Simulation summary

L10 VIr, +0.75% biaxial strain in the (001) plane by PBEsol => average DOS within approximately ±0.2 eV of the Fermi level 1.083 states/eV per atom, mean Fermi velocity ⟨v_F⟩ 4.380 10⁵ m/s, strain energy E_s 1.640 meV/atom, average of the two in-plane principal stresses (tension taken as positive) 3.130 GPa
tetragonal Pb2TiTaO6 (P4/mmm, #123) by PBEsol => average DOS within approximately ±0.2 eV of the Fermi level 0.293 states/eV per atom
cubic ThFe2 (Fd-3m, #227), spins ferromagnetic by PBEsol => average DOS within approximately ±0.2 eV of the Fermi level 1.352 states/eV per atom, spin polarization near the Fermi level -53.22 %, max. atomic spin moment m_s 1.648 μ_B
cubic Mg7Hf (Fm-3m, #225) by PBE => average DOS within approximately ±0.2 eV of the Fermi level 0.894 states/eV per atom
TaNbN2 (P-6m2), +2% biaxial strain in the (0001) plane by PBE => average DOS within approximately ±0.2 eV of the Fermi level 0.213 states/eV per atom, mean Fermi velocity ⟨v_F⟩ 4.593 10⁵ m/s, strain energy E_s 18.42 meV/atom, average of the two in-plane principal stresses (tension taken as positive) 13.59 GPa
rhombohedral La2CoNi (R3m, #160) by PBEsol => average DOS within approximately ±0.2 eV of the Fermi level 1.225 states/eV per atom
SiC (I-4m2), -1% biaxial strain in the (001) plane by PBE+D3(BJ)-ATM => average DOS within approximately ±0.2 eV of the Fermi level 0.193 states/eV per atom, average of the two in-plane principal stresses (tension taken as positive) -2.820 GPa
trigonal CdSnSeTe (P3m1, #156), on the lattice of CdZnSeTe by PBEsol => average DOS within approximately ±0.2 eV of the Fermi level 0.209 states/eV per atom, mean Fermi velocity ⟨v_F⟩ 5.460 10⁵ m/s
tetragonal HfTi2Fe (P4/mmm, #123) by r2SCAN => average DOS within approximately ±0.2 eV of the Fermi level 0.903 states/eV per atom, mean Fermi velocity ⟨v_F⟩ 3.306 10⁵ m/s
rhombohedral SnSi4Ge5 (R3m, #160), -1.5% biaxial strain in the (10-10) plane by AM05 => average DOS within approximately ±0.2 eV of the Fermi level 0.050 states/eV per atom
orthorhombic MnVO4 (Cmmm, #65), -1% biaxial strain in the (001) plane by PBE => average DOS within approximately ±0.2 eV of the Fermi level 0.453 states/eV per atom, spin polarization near the Fermi level 12.83 %, max. atomic spin moment m_s 2.818 μ_B, strain energy E_s 2.432 meV/atom, average of the two in-plane principal stresses (tension taken as positive) -3.659 GPa
monoclinic TiMnSi2 (P21, #4), -0.5% uniaxial strain along [001] by PBEsol => average DOS within approximately ±0.2 eV of the Fermi level 0.640 states/eV per atom, spin polarization near the Fermi level 4.57 %, max. atomic spin moment m_s 0.579 μ_B, strain energy E_s 0.213 meV/atom, uniaxial tensile stress (negative in compression) -1.005 GPa
orthorhombic WMo2Al (Ama2, #40) by PBEsol => average DOS within approximately ±0.2 eV of the Fermi level 0.438 states/eV per atom
rock-salt GaAs by LDA => average DOS within approximately ±0.2 eV of the Fermi level 0.540 states/eV per atom, mean Fermi velocity ⟨v_F⟩ 9.764 10⁵ m/s
hexagonal Mo2Ga (P63/mmc, #194) by LDA => average DOS within approximately ±0.2 eV of the Fermi level 0.875 states/eV per atom
cubic LiInAuSn (F-43m, #216) by r2SCAN => average DOS within approximately ±0.2 eV of the Fermi level 0.426 states/eV per atom
hexagonal InGaP2 (P63mc, #186), at 2 GPa by PBEsol => average DOS within approximately ±0.2 eV of the Fermi level 0.200 states/eV per atom
rock-salt FeO, +4.5% uniaxial strain along [111], other dimensions held by r2SCAN => average DOS within approximately ±0.2 eV of the Fermi level 0.649 states/eV per atom, mean Fermi velocity ⟨v_F⟩ 2.921 10⁵ m/s, spin polarization near the Fermi level -99.68 %, max. atomic spin moment m_s 3.684 μ_B [lab value: FeO (Fm-3m): ordered moment = 4.03 μB (for Fe, for the composition Fe₀.₉₉O, at 8 K, by neutron diffraction, on a powder)]
B2 CoAl by PBEsol => average DOS within approximately ±0.2 eV of the Fermi level 0.411 states/eV per atom, mean Fermi velocity ⟨v_F⟩ 3.245 10⁵ m/s, ΔE relative to Cm -241.4 meV/atom
trigonal TaSi3C4 (P3m1, #156), -0.8% uniaxial strain along [0001] by PBE => average DOS within approximately ±0.2 eV of the Fermi level 0.336 states/eV per atom
PbZnSSe (P4/mmm) by LDA => average DOS within approximately ±0.2 eV of the Fermi level 0.209 states/eV per atom, mean Fermi velocity ⟨v_F⟩ 7.433 10⁵ m/s
RuCuNb2 (P4/mmm) by rev-vdW-DF2 => average DOS within approximately ±0.2 eV of the Fermi level 0.788 states/eV per atom, mean Fermi velocity ⟨v_F⟩ 3.351 10⁵ m/s
tetragonal SrGe2 (I4/mmm, #139) by LDA => average DOS within approximately ±0.2 eV of the Fermi level 0.512 states/eV per atom, mean Fermi velocity ⟨v_F⟩ 4.766 10⁵ m/s
Al3NiN (Pm-3m), on the lattice of Fe3NiN by r2SCAN => average DOS within approximately ±0.2 eV of the Fermi level 0.221 states/eV per atom, max. atomic spin moment m_s 0.000 μ_B
HfSnTe4 (P-3m1) by optB88-vdW => average DOS within approximately ±0.2 eV of the Fermi level 0.351 states/eV per atom
hexagonal Ru2Si (P63/mmc, #194) by LDA => average DOS within approximately ±0.2 eV of the Fermi level 1.293 states/eV per atom
PbSiGe2 (R3m), on the lattice of SnSiGe2 by LDA+SOC => average DOS within approximately ±0.2 eV of the Fermi level 0.128 states/eV per atom
hexagonal Au2In (P63/mmc, #194) by r2SCAN => average DOS within approximately ±0.2 eV of the Fermi level 0.254 states/eV per atom
1T-CrSe2 by PBEsol => average DOS within approximately ±0.2 eV of the Fermi level 0.612 states/eV per atom, mean Fermi velocity ⟨v_F⟩ 3.602 10⁵ m/s, spin polarization near the Fermi level 67.31 %, max. atomic spin moment m_s 2.474 μ_B
tetragonal Sr2TiBiSe6 (P4/mmm, #123) by WC => average DOS within approximately ±0.2 eV of the Fermi level 0.475 states/eV per atom
HfTiN2 (Pmmn), +0.75% biaxial strain in the (001) plane by PBEsol => average DOS within approximately ±0.2 eV of the Fermi level 0.373 states/eV per atom
tetragonal RuFeAl2 (P4/mmm, #123) by optB86b-vdW => average DOS within approximately ±0.2 eV of the Fermi level 0.959 states/eV per atom, mean Fermi velocity ⟨v_F⟩ 3.431 10⁵ m/s, spin polarization near the Fermi level -47.90 %